Simulation summary

Q: What does HSE06+D3 give for I4 Pd1 Pt1 (C2/c)?
A: The mean atomic volume is 30 A^3/atom.

Q: What does r2SCAN give for LuAg (Pm-3m)?
A: The mean atomic volume is 22 A^3/atom.

Task: estimate the LAK result for Be1 Na1 P1 (P-6m2).
Answer: mean atomic volume 17 A^3/atom

Q: What does r²SCAN+U+rVV10 give for Ca1 In1 Mn1 O4 (Imma)?
A: The mean atomic volume is 13 A^3/atom.

Task: estimate the r2SCAN result for palladium tetrafluoride (I4/mmm).
Answer: mean atomic volume 13 A^3/atom
Measurements on PdF4 (Fdd2) find a volume of 12.57 Å³/atom (diffraction).

Task: estimate the r2SCAN result for Np2Zr3Si4 (P21).
Answer: mean atomic volume 20 A^3/atom

Q: What does r2SCAN give for Ni2 Si2 Zr1 (I4/mmm)?
A: The mean atomic volume is 14 A^3/atom.
Measurements on it find a volume of 13.61 Å³/atom (diffraction).

Q: What does HSE06 give for Ac1 O6 Ra2 Ta1 (Fm-3m)?
A: The mean atomic volume is 17 A^3/atom.